DFT results

crystal	space group	case	theory	remark	calculated band-gap energy [eV]	measured
ordered Sn₀.₂₅Ge₀.₇₅S	P3m1	-	rVV10	-	0.25	Sn0.25Ge0.75S (Pnma): band gap 1.4 eV (nanostructure, diffuse reflectance)
aluminium diboride	P6/mmm	+1% uniaxial strain along [0001], other dimensions held	PBEsol	-	0.00	-
InNbS₄	P2/c	-	PBEsol	-	0.00	-
Na2AlGaS4	I-4	-	HISS	-	4.84	-
SnHgS₂	R3m	-	HSE06	-	1.15	-
ZnMg3S3Se	R3m	on the lattice of CdMg3S3Se	r²SCAN	-	2.58	-
Mg2LaZn3	P6/mmm	-	M06-SX	-	0.00	-
Te2O2I7F	P1	-	HSE06	-	1.95	-
Zn₃NCl₂I	Pm	-	HSE06	-	2.52	-
Cu2ZnSiS4	Pc	-	N12	-	2.26	Cu2ZnSiS4 (wurtz-stannite, Pmn21): band gap 2.97 eV (300 K, indirect)
Ba₃In₂O₆	I4/mmm	-	HSE06	-	2.14	band gap 2.8 eV (tetragonal, powder)
PtSeTe	P3m1	-	HSE06	-	0.00	-
SrCa2As2	P-3m1	+2.4% biaxial strain in the (0001) plane	PBEsol	-	1.25	-
delafossite copper(I) gallium oxide	R3̄m	-	r²SCANh	-	2.14	band gap 2.55 eV (powder, optical absorption)
ordered Ta₀.₅Nb₀.₅As₀.₂₅Sb₀.₇₅	Pmm2	-	HSEsol	-	0.00	-
Ca₂LaBiO₆	C2/m	on the lattice of Ca2LaNbO6	PBEsol	-	1.80	-
NaSnP	R3m	-	HSE06	-	1.04	NaSnP (P63mc): optical gap 0.95 eV (from a Tauc plot for an indirect gap, at an unstated temperature, by diffuse reflectance)
ordered Mg₀.₅Zn₀.₅O	C2/m	-2% uniaxial strain along [010]	PBEsol	-	2.18	Mg0.5Zn0.5O (alloy): band gap 4.5 eV (film, metastable solid solution)
spinel ZnGa2O4	Fd-3m	-	BEEF-vdW	-	2.35	-
Zr₂CB	Pmma	-	HISS+SOC	-	0.00	-
TiNiSb	P4/nmm	-	MS0	-	0.00	-
L12 TiIr₃	Pm3̄m	-	HSE12s	-	0.00	-
lithium zinc arsenide	P4/nmm	-	r²SCAN	-	1.15	LiZnAs (F-43m): band gap 1.51 eV (300 K, optical absorption edge)
KBa₂SbO	P4/mmm	-	PBEsol0	-	1.47	-
ordered AgTlS₁.₅Se₀.₅	C2	-	HSE06	-	0.33	-
trigonal barium silicide	-	-0.8% uniaxial strain along [11-20]	rMS-RPBEl	-	0.00	unstrained BaSi2 (phase not stated): band gap 1.3 eV (indirect, approximate)
mercury(II) sulfate	Pmn2₁	-	r²SCAN	-	1.99	band gap 4.13 eV (298 K, UV-Vis-NIR transmittance)
K2TeBr6	I4/m	on the lattice of Rb2TeBr6	B3PW91	-	3.37	unstrained K2TeBr6 (P21/c): optical gap 2.17 eV (optical)
MgAu2SiTe4	I-42m	-	HSE06	-	0.70	-
Rb₂LaBiTe₄	P2/m	-	HISS	-	2.30	-
MoSiGe	P3₂12	at 6 GPa	r²SCAN	doubtful: the gap is so narrow that the bands may be crossed or inverted	0.11	-
PdCd	Pm-3m	on the lattice of PdIn	PBEsol	-	0.00	-